Ba2SiS4 in Ama2 | HSE06 | computed widest band gap in the vicinity of the Fermi level: 4.107 eV | computed E_gap (HOMO-LUMO): 4.107 eV
SnSb2Te4 in R-3m, Al substituting for Sn, 1 in 4 | r2SCAN+rVV10 | a: 4.309 Å | unit-cell edge length c: 41.66 Å | ⟨d⟩ from the doped site to its 6 NNs: 2.942 Å | atomic volume change ΔΩ/Ω0: -2.102 %
YRhZnCd3 in R3m | PET-OMat-S (machine-learned potential) | shear modulus (VRH average): 25.19 GPa | polycrystalline Young's modulus (Hill): 68.76 GPa | maximum zone-centre vibrational frequency of the computational cell: 260.7 cm^-1 | formation energy referenced to the F-43m phases of YRhZn4 and YRhCd4: 26.82 meV per atom | νH: 0.365
MoSi2O6 (001) in C2/c, 9.7 Å slab | r²SCAN | computed minimum direct band gap: 0.660 eV
Ru2InSn in P4/mmm | HSE06 | average DOS within approximately ±0.4 eV of the Fermi level: 0.264 states/eV per atom
CsRhSe2 (11-20) in P-3m1, 7.7 Å slab | rev-vdW-DF2 | electron affinity (EA): 2.85 eV
GaB2P3 in P3m1, neutral vacant P site (site 5 of 6), 48 atoms per supercell, pure elements as reference | r²SCAN | energy of formation: 3.45 eV
h-TiAl2, Ru at the Al position (site 1 of 3), dopant: Ru, 12.5% | PBEsol+DMFT | largest persistent d-electron local moment in the paramagnet: 0.216 μB | largest equal-time local magnetic moment of any d shell: 1.646 μB
Ti2Pd2Ag, (100)-oriented film, thickness t ≈ 15 Å (ordered-cell indices) | HISS (remark: doubtful: the cells may be in different spin or electronic states, so their differences needn't come from the stated change) | average DOS within approximately ±0.2 eV of the Fermi level: 0.558 states/eV per atom
ScCo2NiC in P4/mmm, neutral C-on-Ni antisite, 30 atoms per supercell, pure elements as reference | PBEsol | energy of formation: 1.38 eV
RhPdZnGa (110) in P4mm, 6.4 Å slab | PBEsol | specific surface energy: 1.48 J m⁻²
In7GaAs5Sb3 in Pm, neutral As-on-Sb antisite (site 2 of 3), 32 atoms per supercell, pure elements as reference | LDA (remark: doubtful: it includes the strain energy of another functional's geometry) | energy of formation: -0.10 eV
KCNS (010) in Pbcm, 9.9 Å slab | HSE06@PBE | valence band maximum below the vacuum level: 6.66 eV
Au2Cu3In in P-62m | PET-OMat-S (machine-learned potential) | shear modulus (VRH average): 27.35 GPa | polycrystalline Young's modulus (Hill): 76.33 GPa | C11: 151.0 GPa | C12: 120.7 GPa | C13: 89.38 GPa | C33: 195.6 GPa
SnI2O6F2 in P21 | RS-DDH | computed widest band gap in the vicinity of the Fermi level: 5.934 eV | computed E_gap (HOMO-LUMO): 5.934 eV [experiment: band gap = 4.08 eV]
Cu2HgI4 in P-42m, neutral Hg-on-I antisite, 28-atom cell | HSE06 | computed E_gap (HOMO-LUMO): 0.000 eV
Ta2TiC3 in Pmmm, N at the C position (site 2 of 4), dopant: N, 8.33% | r²SCAN | average DOS within approximately ±0.4 eV of the Fermi level: 0.292 states/eV per atom
InAl2AsSb2 (010) in Imm2, 12.9 Å slab | HSE06 | computed band gap: 1.27 eV
SrAuSbTe3 in P21/m, (010) surface, 6.6 Å film | mTASK | valence band maximum below the vacuum level: 4.38 eV
ThSe (110) in Pm-3m, 5.1 Å slab | TASK | E_vac − EF: 0.94 eV
LaCu2F6 (110) in C2/m, 3.7 Å slab | WC | valence band maximum below the vacuum level: 5.45 eV
TaV5Rh2 in P-4m2, neutral Ta-on-Rh antisite, 32 atoms per supercell, pure elements as reference | BEEF-vdW (remark: doubtful: it includes the strain energy of another functional's geometry) | energy of formation: 1.63 eV
BaSr2CrF8 in P-1 | HISS | computed band gap: 5.78 eV
SrScAgSSe2 (110) in Cmcm, 3.8 Å slab | PET-OMat-S (machine-learned potential) | specific surface energy: 0.53 J m⁻²
Ga8TeSe6S in P3m1, neutral Se vacancy (site 2 of 6), 48-atom cell, from the pure elements | HSE06+D3(BJ) (remark: doubtful: it includes the strain energy of another functional's geometry) | energy of formation: 3.55 eV
Ti2MoAu in Fm-3m, (110) surface, 6.7 Å film | PBEsol | E_vac − EF: 4.49 eV
Cd2SPo in I-42d | r2SCAN-L | mean atomic volume: 31.5 Å^3/atom
LaPdSiGe in Amm2 | PBEsol | average DOS within approximately ±0.4 eV of the Fermi level: 0.413 states/eV per atom | formation energy referenced to the Cmcm phases of LaPdGe2 and LaPdSi2: 9.579 meV per atom
NbCoNiAl in F-43m | r²SCAN | average DOS within approximately ±0.2 eV of the Fermi level: 0.683 states/eV per atom | average electron speed at the Fermi level: 2.972 10⁵ m/s | DOS spin polarization near EF: -51.24 % | maximum spin magnetic moment on a single atom: 1.449 μB
BaSr2O3 in Immm | HSE06 | a: 3.721 Å | lattice parameter b: 5.293 Å | unit-cell edge length c: 11.25 Å
Hf3RhCu2 (101) in P4/mmm, 9.2 Å slab | r²SCAN | average DOS within approximately ±0.2 eV of the Fermi level: 0.968 states/eV per atom
wurtzite InAs | GFN1-xTB (tight binding) | shear modulus (VRH average): 13.61 GPa | polycrystalline Young's modulus (Hill): 37.62 GPa | C11: 71.43 GPa | C12: 46.82 GPa | C13: 38.01 GPa | C33: 91.03 GPa [experiment: InAs (F-43m): Young's modulus = 76 GPa (polycrystal); InAs (zincblende, F-43m): shear modulus = 31.4 GPa (isotropic polycrystal average)]